Crystal, Symmetry, System, Method, Remark, Result, experiment
ordered Hg₀.₂Mg₀.₈S₀.₂Te₀.₈, R3m, -, HSEsol, -, computed Eg (direct) 1.379 eV; hole conductivity effective mass (directional harmonic mean) 0.272 mₑ, -
TlPbTeBr, R3m, on the lattice of TlPbTeCl, DSH, -, computed Eg (direct) 1.290 eV, -
AlGa2PSb2, I-4m2, on the lattice of AlGa2PAs2, HLE17, -, computed Eg (direct) 1.147 eV, -
Cd₂Pb₃S₂Te₃, R3m, on the lattice of Cd2Hg3S2Te3, r²SCAN+rVV10, doubtful: the gap is so narrow that the bands may be crossed or inverted, computed Eg (direct) 0.073 eV, -
CaGe₄O₉, C2, -0.5% biaxial strain in the (010) plane, hybrid DFT (HSE06), -, computed Eg (direct) 5.221 eV, -
K₂PtS₂, Immm, -, CAM-B3LYP, -, computed Eg (direct) 6.222 eV, -
MgAcSnBr, R3̄m, -, rVV10, -, computed Eg (direct) 0.912 eV, -
aluminum monotelluride (AlTe), R3̄m, -, r²SCAN+rVV10, -, computed Eg (direct) 2.011 eV, -
chalcopyrite silver aluminum sulfide, -, -1% uniaxial strain along [001], DD-PBE0, -, computed Eg (direct) 3.408 eV, "unstrained AgAlS2 (I-42d): band gap = 3.13 eV (single crystal, room-temperature gap)"
SnPbBe₂SeTe₃, Pm, -, hybrid DFT (HSE06), -, computed Eg (direct) 1.369 eV, -
PNbO4, Cmcm, -, DFT (PBEsol), -, computed Eg (direct) 2.201 eV, -
CuCd₂AlS₄, I4̄, on the lattice of CuHg2AlS4, DFT (r2SCAN), -, computed Eg (direct) 1.274 eV, -
ordered In₀.₂Ga₀.₈P₀.₆As₀.₄, R3m, -, hybrid DFT (HSE06), -, computed Eg (direct) 1.601 eV, -
Rb₂SiCl₆, Fm3̄m, -, DFT-LDA, -, computed Eg (direct) 2.810 eV, -
wurtzite BP, P63mc, -, r²SCANh, -, computed Eg (direct) 3.517 eV, "BP (F-43m): smallest direct gap = 4.25 eV (film, photo- and electroreflectance)"
ordered Sr₀.₅Ca₀.₅Bi₂O₄, Cm, +1.2% biaxial strain in the (100) plane, HISS, -, computed Eg (direct) 4.350 eV, -
CsCdTlF₄, I4mm, -, hybrid DFT (HSE06), -, computed Eg (direct) 5.761 eV; hole conductivity effective mass (directional harmonic mean) 1.845 mₑ, -
NaBSiS₄, I4̄, -, hybrid DFT (HSE06), -, computed Eg (direct) 4.570 eV, -
HgSb₂Se₂Cl₂, C2/m, -, evGW@r²SCAN, -, computed Eg (direct) 1.978 eV, -
MgAgAs-type LuNiSb, -, -, DFT (PBEsol), -, computed Eg (direct) 1.229 eV, -
GaAl₆P₄As₃, R3m, +1% biaxial strain in the (11-20) plane, r²SCANh, -, computed Eg (direct) 2.476 eV, -
ordered ZrSn₀.₅Ge₀.₅O₄, Cmmm, -, DFT-LDA, -, computed Eg (direct) 1.652 eV, -
rock-salt lead selenide, Fm3̄m, +4.5% shear strain between [110] and [001], LC-ωPBE, -, computed Eg (direct) 4.231 eV, "unstrained PbSe (rocksalt, Fm-3m): smallest direct gap = 0.29 eV (300 K, direct)"
Mg₄ClF₇, Pm, -, hybrid DFT (HSE06), -, computed Eg (direct) 5.886 eV, -